Calculated properties

According to PBE, Ge<sub>2</sub>IrRu<sub>7</sub>Si<sub>6</sub> in Pm, #6 has a density of states within about 0.4 eV of the Fermi energy of 0.586 states/eV per atom.
According to PBEsol, NaCl-type ClCs has a conduction-band effective mass of 0.40 m₀.
At the PBEsol level, AsFe<sub>2</sub>Li<sub>2</sub>P in P4mm, #99 (biaxially strained by +1% in the (110) plane) shows an a-axis length of 3.716 Å, a lattice constant c of 6.046 Å, a density of 4.606 g/cm3, a mean NN distance of 2.383 Å, a minimum first-shell coordination distance d<sub>min</sub> of Li of 2.665 Å and a longest Li–X distance (X = first-shell neighbor) of 2.831 Å.
According to SCAN, Al<sub>3</sub>GaO<sub>6</sub> (aluminum gallium oxide) in R3, #146 (remark: doubtful: the cell isn't fully relaxed) has a mean atomic volume of 8.7 Å3/atom.
At the PBEsol level, Ti3NbN4 in P4/mmm shows a density of states within about 0.2 eV of the Fermi energy of 0.426 states/eV per atom.
At the PBEsol level, TiZrO<sub>4</sub> (titanium zirconium oxide) in Pc, #7 (remark: doubtful) shows a conduction-band effective mass of 1.80 m₀.
At the PBEsol level, YScAlN<sub>3</sub> (yttrium scandium aluminum nitride) in P3m1, #156 (biaxially strained by +1% in the (0001) plane) shows an out-of-plane strain normal to (0001) of -0.458 %.
At the r2SCAN level, a 2D sheet of GeSe shows an ionization energy of 4.28 eV.
At the MACE-MPA-0 (machine-learned potential) level, HgS<sub>2</sub>Se<sub>2</sub>Zn<sub>3</sub> in Cm, #8 (uniaxial strain ∥ [100]: +1.5%) shows a mean atomic volume of 23.7 Å3/atom.
According to MACE-MPA-0 (machine-learned potential), Ni2In-type FeGeNi (biaxially strained by +1.6% in the (11-20) plane) has a mean atomic volume of 12.5 Å3/atom.
At the PBE level, a 2D sheet of HfSTe (biaxially strained in plane by -1.2%) shows a work function Φ of 4.59 eV.
According to GFN1-xTB (tight binding), CGeSi<sub>3</sub> in R3m, #160 has a bulk modulus B<sub>0</sub> of 96 GPa.
According to PBEsol, GeNi<sub>2</sub>Si in P2<sub>1</sub>, #4 (biaxially strained by -2.4% in the (001) plane) has an a-axis length of 4.476 Å, a b lattice parameter of 4.417 Å, a lattice constant c of 4.790 Å, a density of 7.652 g/cm3, a mean NN distance of 2.342 Å and a minimum first-shell coordination distance d<sub>min</sub> of Ni of 2.316 Å.
In the lab, MnO4V2 (Fd-3m) shows a volume of 11.04 Å³/atom (diffraction). According to CHGNet 0.3.0 (machine-learned potential), spinel MnO<sub>4</sub>V<sub>2</sub> has a mean atomic volume of 11.7 Å3/atom.
According to LDA, V<sub>2</sub>TaNbO<sub>8</sub> (vanadium tantalum niobium oxide) in Pm, #6 (in the ferromagnetic phase) has a total magnetic moment per atom of 0.27 μB per atom.
According to rev-vdW-DF2, MoSn2S6 in R-3 (-0.5% uniaxial strain along [0001]) has a mean atomic volume of 21.6 Å3/atom.